Simulation summary

Formula & Symmetry & System & Method & Bulk modulus [GPa] & experiment \\
\hline
BiSbSe$_3$ & R3m, No. 160 & - & PBE+D3(BJ) & 41 & - \\
In$_2$N$_5$Sc$_2$Y & Imm2, No. 44 & - & SevenNet-l3i5 (machine-learned potential) & 168 & - \\
rutile NbO2 & P42/mnm & - & SevenNet-0 (machine-learned potential) & 221 & NbO2 (I41/a): bulk modulus = 235 GPa \\
Al$_6$As$_5$P & Cm, No. 8 & - & PET-MAD-S 1.6 (machine-learned potential) & 70 & - \\
Cu$_2$GaO$_4$Sc & P-3m1, No. 164 & - & DFT (PBE) & 138 & - \\
InSbSe2Te & R3m & - & PBE+D3(BJ) & 38 & - \\
LaN (lanthanum nitride) & P6$_3$mc, No. 186 & using the AcN cell parameters & r2SCAN meta-GGA & 54 & LaN (Fm-3m): bulk modulus = 135.5 GPa (powder, high-pressure XRD) \\
Ag$_3$Au$_5$Sn$_8$ & P-3m1, No. 164 & - & PET-OMat-S (machine-learned potential) & 64 & - \\